Sr6Fe(CN2)2N3 (P21212): calculated and measured properties

Volume
- calculated, r2SCAN meta-GGA: 17.56 Å³/atom
- expt.: 17.62 Å³/atom (295 K, diffraction)